Computed values

Crystal & Space group & Case & lab value & Theory & Remark & Result \\
\hline
AsSeCl & P6$_{3}$mc, No. 186 & - & - & rev-vdW-DF2 & - & lowest q = 0 optical phonon frequency ν$_{opt}$ (minus sign if imaginary) 24.54 1/cm; lattice thermal conductivity at 300 K, averaged over x, y and z 3.191 W/m-K; lattice contribution to the thermal conductivity normal to the c axis at 300 K 4.347 W/m-K; lattice thermal conductivity κ$_{L}$ along c at 300 K 0.877 W/m-K; Tr(κ$_{L}$)/3 at 300 K with zero isotopic mass variance 3.217 W/m-K \\
MgLa2Y & P4mm & - & - & TPSS & - & calculated E$_{g}$ 0.00 eV \\
VPdS2 & R-3m & - & - & PET-OMat-S (machine-learned potential) & - & single-crystal elastic constant C44 28.25 GPa; Hill-averaged Poisson ratio 0.301; longitudinal sound velocity v$_{l}$ (polycrystalline) 5.518 km s⁻¹; aggregate shear-wave velocity V$_{S}$ 2.942 km s⁻¹; θ$_{D}$^el 388.4 K \\
LiZrIrSn & F$\bar{4}$3m, No. 216 & - & - & AM05 & - & mean atomic volume 16.5 A^3/atom \\
Sn$_{2}$Pb$_{2}$S$_{2}$TeSe & Pm, No. 6 & uniaxially strained by +2.4% along [100] & - & GW (G0W0@PBEsol) & - & calculated E$_{g}$ 0.90 eV \\
δ′-NbN & P63/mmc & +1.5% uniaxial strain along [1-100] & - & HSE06 & - & density of electronic states g(E) within roughly 0.2 eV on either side of the Fermi level 0.131 states/eV per atom; E$_{strain}$ 4.284 meV/atom; tension-positive uniaxial stress 8.450 GPa \\
delafossite CuInO$_{2}$ & R$\bar{3}$m, No. 166 & - & volume 13.60 Å³/atom (diffraction) & LDA & - & mean atomic volume 13.3 A^3/atom \\
ScBi$_{2}$O$_{4}$Br & P4/mmm, No. 123 & - & - & PBEsol & - & lowest q = 0 optical phonon frequency ν$_{opt}$ (minus sign if imaginary) 50.32 1/cm; average high-frequency dielectric constant 6.434; direction-averaged n(0) 2.537 \\
Hg4SSeTe2 & R3m & lattice fixed to that of Cd4SSeTe2 & - & PBEsol & without LO-TO splitting & maximum zone-center phonon frequency (no LO-TO splitting) 241 1/cm \\
NbCu$_{2}$ & I4/mmm, No. 139 & - & - & rSCAN & - & density of electronic states g(E) within roughly 0.2 eV on either side of the Fermi level 0.694 states/eV per atom; average Fermi velocity 5.884 10⁵ m/s \\
KPbIrH6 & F-43m & - & - & LDA & - & mean atomic volume 11.9 A^3/atom \\
beta-HgS & F$\bar{4}$3m, No. 216 & ε = +1% along [001], all other strain components zero & - & r2SCAN & - & avg. NN distance r$_{NN}$ 2.576 angstrom; shortest Hg nearest-neighbour distance 2.576 angstrom; maximum first-shell bond length around mercury 2.576 angstrom \\